Computed values

Compound; Space group; Method; Atomic volume [A^3/atom]; measured
α-As2BaZn2; Pnma; LAK; 24; volume = 23.19 Å³/atom (diffraction)